Calculations on Ti5P3 (space group P63/mcm) with DFT-r2SCAN (remark: the magnetic order is undecided) yield a largest atomic magnetic moment of 0.23 μ_B, a magnetisation μ0M of 0.10 T, an abs(P(EF)) of 22 % and an energy advantage of parallel spin alignment over the best alternative arrangement of 1 meV per magnetic atom.
In experiments on CuFeO2 (R-3m), the band gap is 1.5 eV (p-type). With PBEsol+DMFT at 600 K, paramagnetic, we obtain for delafossite CuFeO2 (space group R-3m) (double counting: following, kelvin: 600) an energy gap from paramagnetic DMFT of 2.9 eV, a largest PM-state long-lived site magnetic moment along one axis calculated with DMFT of 4.7 μ_B and a maximum root-mean-square z component of the instantaneous local moment in DMFT of 4.76 μ_B.
Experimentally, BaF2 (Fm-3m) has a volume of 19.86 Å³/atom (diffraction). Calculations on barium fluoride (BaF2) (space group P4/nmm) with DFT-PBE yield a volume of 18.8 Å^3/atom.
With DFT-HSE06, we obtain for CaLaAlO4 (space group I4mm) an E_form of -3.29 eV/atom.
Calculations on Fe4Cs4O7Cl2 (space group P-3) with DFT-PBE yield a net magnetization of 0.00 μ_B/atom.
When Nb5Si3 (I4/mcm) is measured, the density is 7.2 g/cm³ (β, tetragonal, from X-rays). With DFT (LDA), we obtain for pentaniobium trisilicide (Nb5Si3) (space group I4/mcm) a theoretical density of 7.33 g/cm3 and a D(EF) of 0.39 per eV per atom.
With r2SCAN+rVV10, we obtain for SnSr3Se4 (space group Fmm2) a net magnetization of 0.00 μ_B/atom.
Calculations on Bi8K3 (space group P-4m2) with DFT-r2SCAN yield a theoretical density of 7.05 g/cm3, a cohesive energy Ec of 2.14 eV/atom and a D(EF) of 0.456 per eV per atom.
Experimentally, AgCrO2 (R-3m) has a density of 6.63 g/cm³ (delafossite type). Calculations on delafossite silver chromite with r2SCAN+rVV10 yield a theoretical density of 6.78 g/cm3, an energy above the lowest-energy combination of other phases of -20 meV per atom and a cohesive energy Ec of 4.86 eV/atom.
With DFT-HSE06, we obtain for silver tantalate (AgTaO3) (space group R-3c) a theoretical min. direct gap of 3.50 eV.
Experiment gives Ga2Pr (P6/mmm) a volume of 22.83 Å³/atom (diffraction). With DFT-PBE, we obtain for Ga2Pr (space group P6/mmm) (without spin polarization) a volume of 23.2 Å^3/atom.
With DFT-r2SCAN, we obtain for Cd2RhH (space group P4/mmm) a net magnetization of 0.00 μ_B/atom.
Calculations on RuKO3 (space group R-3) with PBE with spin-orbit coupling, self-consistent yield a magnetic anisotropy constant K (PBE, self-consistent) of 6.42 MJ/m³ and an E_MCA per magnetic atom (self-consistent GGA-PBE) of 2.872 meV.
Calculations on tolbachite (CuCl2) (space group C2/m) with r2SCAN+rVV10 yield a current spin polarization P (maximized over direction) of 0.0 %, a maximum altermagnetic spin splitting of 0.00 eV and an average AM spin splitting of 0.000 eV.
Calculations on Mn2Cs7F11 (space group I4/mmm) with r2SCAN+U yield a theoretical density of 4.71 g/cm3 and an energy above the lowest-energy combination of other phases of 2 meV per atom.
With r2SCAN+U, we obtain for LiFe4PdO8 (space group C2/m) a theoretical density of 5.21 g/cm3.
With r2SCAN+rVV10, we obtain for LuMg2AlTe5 (space group R-3m) an E_form of -1.00 eV/atom.
With DFT-r2SCAN, we obtain for CeK2F6 (space group P-3m1) a theoretical density of 3.64 g/cm3, an energy above the lowest-energy combination of other phases of 76 meV per atom and a cohesive energy Ec of 4.79 eV/atom.
Calculations on Ca2Mg4As3P (space group P3m1) with r2SCAN+rVV10 yield a net magnetization of 0.00 μ_B/atom.
In experiments on CoP3 (Im-3), the optical gap is 0.45 eV (at an unstated temperature). Calculations on skutterudite cobalt triphosphide with DFT-PBE yield a theoretical band-gap energy of 0.00 eV.
With DFT-r2SCAN, we obtain for CrWP2 (space group P63/mmc) a largest atomic magnetic moment of 2.56 μ_B, a magnetisation μ0M of 0.00 T, an abs(P(EF)) of 0.0 % and an energy advantage of parallel spin alignment over the best alternative arrangement of -182 meV per magnetic atom.
Calculations on Ir3ScB2 (space group P6/mmm) with DFT-r2SCAN yield a K0 of 273 GPa.
Calculations on Ti3Li4O8 (space group C2) with r2SCAN+U yield a volume of 9.6 Å^3/atom.
Calculations on Cr2O3F (space group P21) with r2SCAN+U yield a volume of 9.9 Å^3/atom.
With DD-r2SCANH, we obtain for KB2H7 (space group Pbca) a bandgap difference (lowest direct − fundamental, DD-r2SCANH) of 0.05 eV.
Calculations on W2Te3S (space group Cm) with r2SCAN+rVV10 yield a volume of 24.2 Å^3/atom.
With r2SCAN+rVV10, we obtain for HgCaBaAs2 (space group C2/m) a theoretical density of 5.40 g/cm3 and a cohesive energy Ec of 3.23 eV/atom.
With an optimally tuned hybrid (PBE-based), we obtain for Al3NaP2Se2 (space group P-4m2) a tuned short-range exact-exchange mixing parameter of 41.8 % and a ⟨r²⟩ − ⟨r⟩² of the Wannier function used for tuning of 2.15 Å².
Calculations on AgHg2AlS4 (space group I-42m) with r2SCAN+rVV10 yield a net magnetization of 0.00 μ_B/atom.
Calculations on As2TeSe2 (space group Cm) with r2SCAN+D4 yield an E_form of -0.04 eV/atom.
Calculations on aluminum arsenite (AlAsO3) (space group R-3) with DFT-PBE yield a theoretical band-gap energy of 4.25 eV.
With DFT-PBEsol, we obtain for Y2Co3Sn (space group P63/mmc) a largest atomic magnetic moment of 0.68 μ_B, a magnetisation μ0M of 0.00 T, an abs(P(EF)) of 0.0 % and an energy advantage of parallel spin alignment over the best alternative arrangement of -11 meV per magnetic atom.